Computed values

Task: estimate the PET-MAD-S 1.6 (machine-learned potential) result for RbCl2F (P4/mmm) (-0.5% uniaxial strain along [100]) (remark: without LO-TO splitting).
Answer: ω_max(Γ) 470 cm⁻¹

Q: What does HSE06 give for Y2Sc3In2N7 (yttrium scandium indium nitride) (R3m) (-1.5% biaxial strain in the (0001) plane)?
A: The lowest zone-center optical phonon frequency (negative if imaginary) is 66.79 cm⁻¹.

Task: estimate the PBEsol result for Ga4PAsSb2 (Pmm2).
Answer: lowest zone-center optical phonon frequency (negative if imaginary) 53.48 cm⁻¹

Q: What does LDA give for AlBP2 (Pmn21)?
A: The computed minimum direct band gap is 0.512 eV.

Task: estimate the PBEsol result for Pb4S3Se (Pmmn) (remark: without LO-TO splitting).
Answer: ω_max(Γ) 227 cm⁻¹

Task: estimate the Stillinger-Weber (force field) result for Cd3Zn3SeTe5 (P3m1).
Answer: lowest zone-center optical phonon frequency (negative if imaginary) 27.26 cm⁻¹

Q: What does PET-OMAD-S (machine-learned potential) give for In3GaAl2N6 (indium gallium aluminum nitride) (P3m1) (+2.4% biaxial strain in the (0001) plane)?
A: The mean atomic volume is 14 Å³ per atom.

Q: What does optB88-vdW give for Pd4InGaAl4 intermetallic (C2/m)?
A: The near-Fermi-level density of states (DOS, window half-width ≈ 0.2 eV) is 0.257 states/eV per atom.

Task: estimate the SCAN result for Cd2Be2STe3 (P3m1).
Answer: mean atomic volume 26 Å³ per atom

Task: estimate the rev-vdW-DF2 result for Y2HfN3 (yttrium hafnium nitride) (I4/mmm).
Answer: near-Fermi-level density of states (DOS, window half-width ≈ 0.2 eV) 0.183 states/eV per atom

Q: What does TM give for Cd5SnS5Te (P3m1) (on the lattice of Pb5SnS5Te)?
A: The computed minimum direct band gap is 0.934 eV.

Q: What does PBEsol give for MgCuO2 (magnesium copper oxide) (Cmme) (+3% uniaxial strain along [010], other dimensions held)?
A: The lowest zone-center optical phonon frequency (negative if imaginary) is 55.99 cm⁻¹.

Q: What does r2SCAN give for Ga2AlBSb4 (P3m1) (-2% biaxial strain in the (0001) plane)?
A: The near-Fermi-level density of states (DOS, window half-width ≈ 0.2 eV) is 0.029 states/eV per atom, the energy relative to the unstrained structure is 9.403 meV/atom and the average in-plane stress (tensile positive) is -2.961 GPa.

Q: What does LDA give for GaAl2As3 (P3m1)?
A: The mean atomic volume is 22 Å³ per atom.

Q: What does r2SCAN give for Ag3AuSe2 (R32) (on the lattice of Ag3AuS2)?
A: The mean nearest-neighbor separation is 2.441 Å and the ⟨dNN⟩ (Se site, 4-fold coordination) is 2.460 Å.

Task: estimate the MACE-MPA-0 (machine-learned potential) result for ZrCuGe (zirconium copper germanide) (P-62m).
Answer: arithmetic mean of the Voigt and Reuss shear moduli 62.87 GPa, Young's modulus (Voigt–Reuss–Hill average) 162.0 GPa, elastic stiffness c11 172.2 GPa, elastic stiffness c12 82.20 GPa, elastic stiffness c13 112.8 GPa and elastic stiffness c33 213.4 GPa

Task: estimate the TM result for In2Se (indium(I) selenide) (P-3m1).
Answer: near-Fermi-level density of states (DOS, window half-width ≈ 0.2 eV) 0.326 states/eV per atom and mean Fermi velocity ⟨vF⟩ 9.549 10⁵ m/s

Task: estimate the r2SCAN result for Sr2PtZn intermetallic (R3m).
Answer: resistivity ρ at 300 K 15 μΩ cm

When unstrained TiS2 (C2/m) is measured, the volume is 39.12 Å³/atom (diffraction).
Task: estimate the HSE06+D3(BJ) result for TiS2 (titanium disulfide) (P63mc) (+1.6% biaxial strain in the (0001) plane).
Answer: mean atomic volume 19 Å³ per atom

Q: What does r2SCAN give for PtCo3Ge2 (platinum cobalt germanide) (P4mm)?
A: The magnetization M is 0.5 Bohr magnetons per atom.

Q: What does AM05 give for Ca3YAl8 intermetallic (P3m1) (remark: doubtful: it includes the strain energy of another functional's geometry)?
A: The formation energy is -0.3 eV atom⁻¹.

Q: What does PET-OMat-S (machine-learned potential) give for wurtzite magnesium selenide (P63mc) (+1.2% biaxial strain in the (11-20) plane)?
A: The energy relative to the unstrained structure is 1.638 meV/atom and the average in-plane stress (tensile positive) is 0.814 GPa.

Q: What does PBEsol give for MnPd5 intermetallic (P4/mmm) (remark: not the ground state)?
A: The lowest zone-center optical phonon frequency (negative if imaginary) is 74.48 cm⁻¹.

Q: What does PET-OMAD-S (machine-learned potential) give for Hf2V3Pt (R-3m) (+0.75% uniaxial strain along [0001])?
A: The energy relative to the unstrained structure is 0.546 meV/atom and the uniaxial stress σ (positive in tension) is 1.492 GPa.

Task: estimate the TPSS result for ScNiGe (scandium nickel germanide) (P63mc).
Answer: computed bandgap energy 0.0 eV

Task: estimate the optB86b-vdW result for MgPb2Fe2S5 (magnesium lead iron sulfide) (R3m).
Answer: computed bandgap energy 0.0 eV

Task: estimate the HSE06 result for Sc2GaAlN4 (scandium gallium aluminum nitride) (P4/mmm) (+2.4% biaxial strain in the (001) plane, other dimensions held).
Answer: computed bandgap energy 1.3 eV

Task: estimate the vdW-DF result for Ti5Pt3 intermetallic (P-4m2).
Answer: near-Fermi-level density of states (DOS, window half-width ≈ 0.2 eV) 0.774 states/eV per atom

Q: What does PBEsol give for Ta2NbC2N (Cm)?
A: The formation energy is -0.6 eV atom⁻¹.

Q: What does HSE06 give for Hg4SeS3 (P-43m)?
A: The computed bandgap energy is 0.3 eV.

Q: What does SG4 give for CuPd2In3 intermetallic (P4/mmm)?
A: The formation energy is -0.3 eV atom⁻¹.

Task: estimate the r2SCAN result for Ba3CaTe4 (barium calcium telluride) (Cmmm) (+2% biaxial strain in the (001) plane, other dimensions held).
Answer: energy relative to the unstrained structure 7.501 meV/atom and average in-plane stress (tensile positive) 1.395 GPa